Computed values

crystal, space group, case, measured, functional, remark, theoretical minimum direct energy gap [eV]
thenardite-type cadmium orthosilicate, -, -, -, optB86b-vdW, -, 1.69
hexagonal lanthanum sesquioxide, -, -, "La2O3 (C-form, Ia-3): optical gap 5.6 eV (film, onset of strong absorption, UV absorption edge)", r2SCAN0, -, 6.39
gamma-copper monoiodide, -, on the r2SCAN+rVV10 structure, band gap 2.95 eV, r2SCAN0, -, 3.72
Al4BaSe7, Pc, on the r2SCAN+rVV10 structure, -, PBEsol-1/2, -, 3.72
Ru2Si3, Pbcn, -, "band gap 1.04 eV (orthorhombic, single crystal)", HSE06, -, 1.09
1:2 ordered perovskite barium magnesium niobium oxide, -, -, -, HSEsol, -, 4.58
orthorhombic silicon(IV) sulfide, -, -, -, PBE+D3, -, 2.98
tetragonal sodium tetrahydridoborate, P4_2/nmc, -, -, HSEsol, -, 7.42
neodymium(III) phosphate (NdPO4), P2_1/c, -, -, r2SCAN+D3, 4f levels left out, 6.45
zinc-blende ZnTe, -, -, band gap 2.25 eV (zinc blende), revPBE, -, 1.04
lutetium(III) nitride (LuN), Fm-3m, -, smallest direct gap 1.55 eV (optical absorption edge), B3LYP, -, 2.15
rock-salt caesium fluoride, Fm-3m, on the r2SCAN structure, -, QSGW, -, 11.65
paraguanajuatite (dibismuth triselenide), -, -, "band gap 0.27 eV (tetradymite, 298 K)", BLYP, it relaxed far from the starting structure, 1.23
orthorhombic sodium borofluoride, -, -, -, HSE06, -, 10.48
tetragonal thallium indium telluride, -, -, -, r2SCAN+D4, -, 1.05
orthorhombic perovskite silver metaniobate, Pbcm, on the r2SCAN structure, "band gap 2.8 eV (polycrystal, UV-vis absorption)", CAM-B3LYP, -, 6.31